Simulation summary

When zinc fluoride in Pbcn, No. 60 is calculated with revPBE+D3, the atomic volume is 11.6 Å³/atom. When ZnF2 (P42/mnm) is measured, the volume is 11.56 Å³/atom (293 K, diffraction). We ran HSE06@PBE on Sr2HfZrO6 in Amm2, No. 38 and found that its calculated energy band gap is 5.39 eV. We ran DFT-r2SCAN on GdScO3 in Pnma and found that its electron effective mass is 2.18 m_e. We ran DFT-PBE on EuZn2PAs in P3m1 (+3.6% shear strain between [11-20] and [1-100]) and found that its maximum atom-resolved spin moment is 6.562 μB, its E_strain is 3.577 meV/atom and its stress in shear is 1.515 GPa. When lead selenide in I4/mmm, No. 139 is calculated with rVV10, the Voigt–Reuss–Hill shear modulus is 27.37 GPa, the E_VRH is 69.18 GPa and the polycrystalline Poisson's ratio ν (Hill average) is 0.264. Measurements on PbSe (Fm-3m) find a shear modulus of 25.3 GPa (300 K, from measured sound speeds, ultrasonic pulse-echo), a Young's modulus of 64.8 GPa and a Poisson's ratio of 0.28. When Re2SSeTe2 in P3m1, No. 156 is calculated with DFT (LDA), the atomic volume is 20.3 Å³/atom. We ran PET-MAD-S 1.6 (machine-learned potential) on HfTa2Nb4N7 in Cm (+0.5% biaxial strain in the (001) plane) and found that its atomic volume is 11.0 Å³/atom. When KBiHf2O6 in Amm2, No. 38 is calculated with DFT-HSE06, the calculated lowest direct bandgap is 5.341 eV. When Pb3MgSnS5 in I4mm, No. 107 ((100) in-plane biaxial strain of +3%) is calculated with DFT (LDA), the E_strain is 13.40 meV/atom and the average of the two in-plane principal stresses (tension taken as positive) is 2.867 GPa. We ran DFT-PBE on 4H-SiC in P63mc (+2% biaxial strain in the (11-20) plane, other dimensions held) and found that its E_strain is 13.96 meV/atom and its average of the two in-plane principal stresses (tension taken as positive) is 10.34 GPa. We ran MACE-MPA-0+D3(BJ) (machine-learned potential) on Cd3Se2Te in P3m1, No. 156 ((0001) in-plane biaxial strain of +3%) and found that its E_strain is 12.09 meV/atom and its average of the two in-plane principal stresses (tension taken as positive) is 2.046 GPa. We ran SevenNet-l3i5 (machine-learned potential) on In3AlP2Bi2 in R3m, No. 160 and found that its atomic volume is 31.2 Å³/atom. When GaTa in Cmmm, No. 65 is calculated with DFT-PBEsol, the ΔEf is -0.17 eV/atom. When Li3Ni3AgO8 in R-3m, No. 166 is calculated with DFT-PBE, the net spin moment is 0.12 μB per atom. When BaSrMn2O6 in Fm-3m, No. 225 is calculated with DFT-PBEsol (remark: not the ground state; doubtful), the DOS near EF (about ±0.2 eV) is 0.295 states/eV per atom and the spin polarization ratio near the Fermi energy is 99.27 %. When a sheet of Ga2TeSe is calculated with DFT-PBEsol (remark: without LO-TO splitting), the highest Γ-point phonon frequency is 297 cm^-1.